DFT results

Formula & Symmetry & System & Method & Remark & Calculated band gap Eg [eV] & experimental value \\
\hline
Pt3Au2 & - & (0001) film, about 12 Å thick ({111} on the underlying cubic axes), with Pd for the outermost Pt & HSE06 & - & 0.00 & - \\
ScNbC2 & P63/mmc & (11-20) surface plane, 8.0 Å film & HSE06 & - & 0.00 & - \\
TaAuZn2 & Cmmm & - & HSE06 & - & 0.00 & - \\
Sc2Zr3Ni2 & C2/m & (001) surface, 15.0 Å film & HSE06 & - & 0.00 & - \\
CaY5Se6 & C2/m & - & BEEF-vdW & - & 0.00 & - \\
MgSc2Ir & Fm-3m & (110) surface, 9.4 Å film & HSE06 & - & 0.00 & - \\
WCoPt2 & Cmcm & - & GGA-PBEsol & - & 0.00 & - \\
BaCaPb2Sn4O12 & P4/mmm & - & HSE06@PBE & - & 3.11 & - \\
Li2TlAsS4 & I-42m & (100) surface plane, 9.9 Å film & TM & - & 1.94 & - \\
Li2SnS3 & Cc & - & TASK & - & 3.25 & Li2SnS3 (C2/c): band gap = 2.38 eV \\
SrGeF & R-3m & (11-20) surface, 6.1 Å film & r²SCAN & - & 0.00 & - \\
AlTiSiN & P63mc & (10-10) surface plane, 9.8 Å film & HSE06 & doubtful: a label or description may not fit the structure that was computed & 0.00 & - \\
Pd5AuAl6 & P2/m & (001) surface plane, 13.0 Å film & HSE06 & - & 0.00 & - \\
Pb5STe4 & Immm & - & HSE12 & - & 1.12 & - \\
La2PdAl6 & P-3m1 & (10-10) surface plane, 5.2 Å film & HISS & - & 0.00 & - \\
In3GaN4 & I-42m & - & r2SCANh & - & 0.85 & - \\
SnGe3Se3Te & Cm & (010) surface plane, 6.1 Å film & GGA-PBEsol & - & 0.50 & - \\
Mg2Cd2ZnS5 & Imm2 & (100) surface plane, 8.0 Å film & HSE06 & - & 3.27 & - \\
CsRbCd2P2 & P-3m1 & - & HSE06 & - & 0.92 & - \\
Ta4ZnGaC2 & P-6m2 & - & GGA-PBEsol & - & 0.00 & - \\
Hg3ZnSe4 & I-42m & (100) surface plane, 6.0 Å film & HSE06 & - & 2.00 & - \\
Mn2AlSi & - & (100) film, about 8 Å thick (on the ordered crystal's own axes), with In for the outermost Al & GGA-PBEsol & - & 0.00 & - \\
In2AlNP2 & Imm2 & (010) surface plane, 9.8 Å film & HSE06 & - & 0.80 & - \\
FeCu8 & I4/mmm & - & HSE06 & not the ground state & 0.00 & - \\
manganese mononitride (MnN) & I4/m & (100) surface plane, 11.1 Å film & PBEsol+DMFT & - & 0.00 & - \\
Fe3RhCo2 & P4/mmm & (110) surface plane, 4.0 Å film & HISS & - & 0.00 & - \\
RhPt5 & Cmmm & (100) surface plane, 5.8 Å film & r²SCAN & - & 0.00 & - \\
La2Sc2Sb2P & I4/mmm & (100) surface plane, 9.6 Å film & HSE06 & - & 0.00 & - \\
ScSe2 & - & (001) film, about 10 Å thick, with S for the outermost Se & HSE06 & - & 1.96 & - \\
Zr2TiGa2 & P4/mbm & (101) surface, 5.0 Å film & GGA-PBEsol & - & 0.00 & - \\
RuFeIr3 & - & (001) film, about 10 Å thick (on the ordered crystal's own axes), with Co for the outermost Ir & HSE06 & - & 0.00 & - \\
Ti2InGa & P4/mmm & (110) surface plane, 4.1 Å film & HSE06 & - & 0.00 & - \\